Simulation summary

LiNbO3-type TiZnO$_{3}$ | WC | calculated band gap 2.98 eV; vs observed: TiZnO3 (R-3): band gap = 3.1 eV
CdSiP2 in I-42d | CAM-B3LYP | calculated band gap 4.69 eV; vs observed: band gap = 2.2 eV
FeAlAg$_{2}$Cl$_{6}$I$_{2}$ in No. 1, superlattice with 1/1 periodicity | DFT-PBEsol | calculated band gap 0.79 eV
ScN in No. 136 | DFT-HSE06 | calculated band gap 3.22 eV; vs observed: ScN (Fm-3m): band gap = 0.9 eV